DFT results

Zr-Co-Bi compound ZrCoBi (F-43m) by r2SCAN+rVV10 => volume 19.5 Å³ per atom
yttrium iridium phosphide YIrP (P-6m2) by PBE => volume 19.0 Å³ per atom
barium silver tin germanide BaAg2SnGe (I4mm) by LDA => volume 23.2 Å³ per atom
lutetium osmium chloride Lu2OsCl2 (R-3m), non-spin-polarized by vdW-DF3-opt2 => volume 21.9 Å³ per atom
Li2MgSnSe4 (Pmn21) by r2SCAN+rVV10 => volume 25.4 Å³ per atom
Na4Mo3O10Cl2 (Fmm2) by r²SCAN => volume 15.1 Å³ per atom
calcium thallium phosphide CaTlP (P4/nmm) by r2SCAN+rVV10 => volume 26.5 Å³ per atom
Sr2AuBi (Fm-3m) by r2SCAN+rVV10 => volume 30.9 Å³ per atom
LaLuAg2Te4 (Cmm2) by r2SCAN+rVV10 => volume 30.4 Å³ per atom
GeBrF5 (C2/c) by r2SCAN+rVV10 => volume 16.0 Å³ per atom
Cl7Cs3Ge2 (I4/mmm) by r2SCAN+rVV10 => volume 31.2 Å³ per atom
AsOsP (Pmn2_1) by r2SCAN+rVV10 => volume 15.8 Å³ per atom
Ag-Zn compound AgZn (P4/mmm) by r²SCAN => volume 15.5 Å³ per atom [experiment: AgZn (Pm-3m): volume = 15.72 Å³/atom (diffraction)]
terbium arsenide TbAs (Fm-3m) by r2SCAN+rVV10 => volume 24.5 Å³ per atom [experiment: volume = 24.73 Å³/atom (diffraction)]
I2O4RbSb3 (P1) by r²SCAN => volume 25.4 Å³ per atom
Ac-Ir compound Ac3Ir (P-3m1) by r²SCAN => volume 40.8 Å³ per atom